At the r2SCAN level, trigonal AlGaN<sub>3</sub>Sc (P3m1, No. 156) (-1.5% biaxial strain in the (0001) plane) shows a volume of 9.5 Å^3/atom.
According to r2SCAN, Sr2Pd2Au2SiGe3 (C2) has a volume of 20.2 Å^3/atom.
At the Stillinger-Weber (force field) level, tiemannite (mercuric selenide) shows a volume of 28.2 Å^3/atom. In experiments on it, the volume is 28.15 Å³/atom (diffraction).
At the SevenNet-l3i5 (machine-learned potential) level, GaAl2BP4 (Pmm2) (at 3 GPa) shows a volume of 17.2 Å^3/atom.